Q: What does GGA-PBEsol give for α-quartz-type GaAsO4 (P3_121, trigonal) (+1.6% biaxial strain parallel to (10-10))?
A: The energy relative to the unstrained cell is 1.260 meV/atom and the mean in-plane stress, positive in tension is 1.150 GPa.

Task: estimate the GGA-PBE result for PbHgS2 (lead mercury sulfide) (P3m1, trigonal) (remark: without LO-TO splitting).
Answer: highest zone-center phonon 247 cm⁻¹

Q: What does DFT-LDA give for MgSe2 (I4/mmm)?
A: The density of states within about 0.2 eV of the Fermi level is 0.463 states/eV per atom and the mean Fermi velocity is 4.300 10⁵ m/s.

Task: estimate the GGA-PBEsol result for intermetallic Co3Pd (Imm2, orthorhombic) ((010) biaxial strain, ε∥ = -3.6%, ε⊥ = 0).
Answer: density of states within about 0.2 eV of the Fermi level 0.842 states/eV per atom, mean Fermi velocity 3.474 10⁵ m/s, spin polarisation near the Fermi level -67.73 %, largest spin moment on one atom 1.678 μB, energy relative to the unstrained cell 58.76 meV/atom and mean in-plane stress, positive in tension -24.95 GPa

Q: What does GGA-PBE give for CaMgHfGe2 (Cmmm) (+1% biaxial strain in the (001) plane)?
A: The density of states within about 0.2 eV of the Fermi level is 0.305 states/eV per atom, the energy relative to the unstrained cell is 1.812 meV/atom and the mean in-plane stress, positive in tension is 1.316 GPa.

Task: estimate the GGA-PBE result for ordered Sn0.75Si0.25O2 (P2/m, monoclinic).
Answer: density 6.210 g/cm³, mean distance to the nearest neighbour 1.959 Å, lattice constant a 4.656 Å, lattice constant b 3.127 Å, lattice constant c 9.407 Å and β of the conventional cell 91.13 °

Q: What does non-SCC DFTB+LJ (tight binding) give for hexagonal BN (ε_[0001] = +1%, uniaxial)?
A: The electron effective mass is 0.58 electron masses.

Q: What does PET-OMAD-S (machine-learned potential) give for PdNiSi2 (palladium nickel silicide) (P2_1/m, monoclinic) ((001) biaxial strain, ε∥ = +1%, ε⊥ = 0)?
A: The energy relative to the unstrained cell is 3.083 meV/atom and the mean in-plane stress, positive in tension is 3.643 GPa.

Q: What does HSEsol give for GeO2 (C222_1, orthorhombic)?
A: The computed band gap is 5.11 eV.
Measurements on GeO2 (rutile, P42/mnm) find a band gap of 4.68 eV.

Task: estimate the GGA-PBEsol result for ZrSnO4 (zirconium tin oxide) (C2, monoclinic).
Answer: lattice constant a 10.37 Å, lattice constant b 5.820 Å, lattice constant c 10.03 Å, density 3.010 g/cm³, mean distance to the nearest neighbour 1.944 Å and β of the conventional cell 92.40 °

Task: estimate the AM05 result for ordered TaW0.5Mo0.5Se4 (Pmm2, orthorhombic) (remark: doubtful).
Answer: density of states within about 0.4 eV of the Fermi level 0.469 states/eV per atom

Q: What does HSE06@PBE give for Li4TeSeO8 (Amm2) (+3% biaxial strain in the (001) plane, other dimensions held)?
A: The computed smallest direct gap is 4.441 eV.

Task: estimate the MACE-MPA-0 (machine-learned potential) result for ordered Cd0.5Zn0.5SnO3 (R3, rhombohedral) (applied [0001]–[11-20] shear of +1.2%).
Answer: energy relative to the unstrained cell 0.101 meV/atom and shear stress 0.216 GPa

Q: What does GGA-PBEsol give for VTaO4 (vanadium tantalum oxide) (Cmmm, orthorhombic)?
A: The magnetic moment is 0.32 μB per atom.

Task: estimate the GGA-PBEsol result for Sn3SSe2 (Cmmm, orthorhombic).
Answer: energy relative to the I4/mmm order 1.597 meV/atom

Task: estimate the CHGNet 0.3.0 (machine-learned potential) result for orthorhombic CsPbBr3 (Pnma).
Answer: volume 40.4 Å³ per atom
In the lab, it shows a volume of 39.83 Å³/atom (diffraction).